Computed values

r2SCAN+rVV10 predicts that KSrPO4 (potassium strontium phosphate) (space group Pnma) has a formation energy per atom of -2.97 eV/atom.
r2SCAN predicts that HfGeH (space group C2/m) has a formation energy per atom of -0.54 eV/atom.
r2SCAN predicts that Sc2AgHg (space group Fm-3m) has a formation energy per atom of -0.40 eV/atom.
r2SCAN gives TaWMo (space group Fmm2) a formation energy per atom of -0.08 eV/atom.
r2SCAN+rVV10 gives CaBi4O9 (space group P2/c) a formation energy per atom of -1.48 eV/atom.
r2SCAN gives Zr3AlO (space group Pm-3m) a formation energy per atom of -1.26 eV/atom.
r2SCAN gives Mn2Fe3 (space group C2/c) a formation energy per atom of 0.17 eV/atom.
r2SCAN+rVV10 gives Bi2O2Se (bismuth oxyselenide) (space group I4/mmm) a formation energy per atom of -1.11 eV/atom. In experiments on it, the formation enthalpy is -438 kJ/mol (give or take 0.035, at 298 K, from decomposition pressures).